Compound & Symmetry & System & Method & Remark & Result & experimental value \\
\hline
Au2MnBa & P4/mmm & - & rVV10 & - & net magnetic moment μ 1.03 μB per atom & - \\
WNbTe4 & P-6m2 & - & WC & doubtful & electronic DOS in a window of about ±0.4 eV centered on the Fermi energy 0.464 states/eV per atom & - \\
GeAsSe & - & neutral Ge vacancy (site 2 of 2) in a sheet, 24-atom cell, chemical potentials of the pure elements & PET-OMat-S+D3(BJ) (machine-learned potential) & - & defect formation energy 2.10 eV & - \\
AlTiZr2Hf2N6 & C2 & - & SevenNet-0 (machine-learned potential) & - & transverse elastic wave velocity in the polycrystal 3.703 km s⁻¹; θ_D from elastic constants 550.2 K & - \\
CdSrF4 & P4/mmm & - & vdW-DF & - & directionally averaged hole effective mass (harmonic mean) 2.198 m_0 & - \\
AlN & - & (110)-oriented film, thickness ~11 Å, Ga replacing the outermost Al atoms & GGA-PBEsol & - & theoretical smallest direct gap 2.523 eV & - \\
SnZrS4 & C2/m & two-dimensional structure, layer count 3 & PBE+D3(BJ) & - & ionization energy 6.49 eV & - \\
InAlN2 & P3m1 & (11-20) surface, 8.2 Å film & PBEsol+D3 & - & E_vac − E_CBM 4.23 eV & - \\
LaLuTe6 & Amm2 & two-dimensional structure, layer count 2 & PBE+D3 & doubtful & work function 4.84 eV & - \\
InCuSe2 & R3m & substitutional Cd on the In site, 1 in every 7 substituted & GGA-PBEsol & - & cell length a 4.054 Å; lattice constant c 20.12 Å; ⟨d_NN⟩ (dopant site, 4-fold coordination) 2.640 Å; ΔV_atom/V_atom -0.382 % & - \\
Pb3STe2 (100) & I4/mmm & slab thickness = 11.1 Å & r2SCANh & doubtful: the step to a band edge, which was taken from another method's bands, may not hold here & theoretical smallest direct gap 0.787 eV & - \\
Ga2SiTe (11-20) & P3m1 & slab thickness = 6.2 Å & GGA-PBE & - & mean nearest-neighbour distance 2.512 Å; film thickness t from the outermost nuclear positions 4.817 Å; shortest interatomic distance 2.406 Å & - \\
Al5P2As3 & R3m & Sn substituting for As (site 1 of 3), 1 in 9 & r²SCAN & - & cell length a 3.965 Å; lattice constant c 49.13 Å; ⟨d_NN⟩ (dopant site, 4-fold coordination) 2.600 Å; ΔV_atom/V_atom 1.919 % & - \\
Li2Na2TeSe & R3m & substitutional Zn on the Na site (next to 6 Li, 1 Se and 3 Te), 25% Zn doping & GGA-PBE & - & theoretical widest gap in the density of states around E_F 1.022 eV; theoretical electronic gap between occupied and empty levels 0.000 eV & - \\
3R-MoS2 & - & - & PBE+D2 & doubtful: it includes the strain energy of another functional's geometry & formation energy per atom -0.91 eV per atom & MoS2 (hexagonal, P63/mmc): formation enthalpy = -275.7 kJ/mol (298 K) \\
Al4CuRu & P4/mmm & - & GGA-PBEsol & - & cell length a 4.267 Å; lattice constant c 5.394 Å; density 4.608 g/cm^3; mean nearest-neighbour distance 2.518 Å; Ru–neighbour distance averaged over the 10 closest atoms 2.551 Å & - \\
VNbO5 & Cm & neutral Nb on the vanadium site, 28-atom cell, chemical potentials of the pure elements & r2SCAN+rVV10 & - & defect formation energy -1.33 eV & - \\
fcc In (110) & - & slab thickness = 8.5 Å & GGA-PBE & - & work function 3.75 eV & In (tetragonal, I4/mmm): work function = 4.12 eV \\
PdKCsBr4 & Pmmm & neutral K vacancy, 28-atom cell, chemical potentials of the pure elements & GGA-PBE & - & defect formation energy 4.13 eV & - \\
GaIn4P5 (11-20) & R3m & slab thickness = 4.1 Å & PET-OMat-S (machine-learned potential) & - & surface formation energy 0.46 J/m^2 & - \\
NbC & - & (0001) film, about 9 Å thick & WC & - & electronic DOS in a window of about ±0.2 eV centered on the Fermi energy 0.413 states/eV per atom & - \\
AgCuSn & I4/mmm & - & GGA-PBE & - & K_0 69 GPa & - \\
Mg2Cd2HgSe5 & C2 & - & PET-OMat-S+D3(BJ) (machine-learned potential) & - & θ_D from elastic constants 183.4 K & - \\
alpha-Ti (0001) & - & slab thickness = 13.7 Å & GGA-PBE & - & work function 4.43 eV & work function = 4.45 eV ((0001) face) \\